{"compound": "CaPt", "space_group": "R-3m", "method": "r2SCAN+rVV10", "volume [Å3/atom]": 28.8}
{"compound": "YBO3 (yttrium borate)", "space_group": "Cmcm, No. 63", "experiment": "volume 10.89 Å³/atom (diffraction)", "method": "DFT (r2SCAN)", "volume [Å3/atom]": 10.9}
{"compound": "Ge1 Lu2 Te1", "space_group": "R-3m, No. 166", "method": "r2SCAN+rVV10", "volume [Å3/atom]": 25.5}
{"compound": "F4 Nb7 O28 P1 Ta4", "space_group": "Cmm2, No. 35", "method": "hybrid DFT (HSE06)", "volume [Å3/atom]": 12.1}
{"compound": "Ga12 Pt7 Y2", "space_group": "P-6, No. 174", "method": "DFT (r2SCAN)", "volume [Å3/atom]": 16.9}
{"compound": "Ba24 O36 Sr11 Yb1", "space_group": "Pmmm, No. 47", "system": "spin-restricted", "method": "r2SCAN0", "volume [Å3/atom]": 19.6}
{"compound": "Dy2Ga2Al", "space_group": "C2/m", "method": "DFT (r2SCAN)", "volume [Å3/atom]": 21.5}
{"compound": "ordered Cd0.25Zn0.75Se", "space_group": "P-43m, No. 215", "method": "DFT (r2SCAN)", "volume [Å3/atom]": 24.2}
{"compound": "TbRhO3", "space_group": "Pnma", "experiment": "volume 11.51 Å³/atom (294 K, diffraction)", "method": "DFT (r2SCAN)", "volume [Å3/atom]": 11.5}
{"compound": "B1 P1 Si2", "space_group": "Pca21, No. 29", "method": "DFT (r2SCAN)", "volume [Å3/atom]": 15.3}
{"compound": "F4 Li2 Zn1", "space_group": "C2/m, No. 12", "method": "DFT (r2SCAN)", "volume [Å3/atom]": 11.3}
{"compound": "Ag1 Be35 O36", "space_group": "Cm, No. 8", "method": "DFT (r2SCAN)", "volume [Å3/atom]": 7.1}